hcp Mg (P63/mmc) by RPBE -> mean atomic volume 23.6 Å³/atom; vs experimental value: volume 23.79 Å³/atom (diffraction)
KHg2 (Imma), Na substituting for K, 1 in 8 by GGA-PBEsol -> substitution energy 0.14 eV
TaMo2ReS4Te4 (Pm) by DFT-LDA -> average DOS within approximately ±0.4 eV of the Fermi level 0.317 states/eV per atom
half-Heusler ScPdSb(110) surface, 11.1 Å thick film by HSE -> valence band maximum below the vacuum level 3.95 eV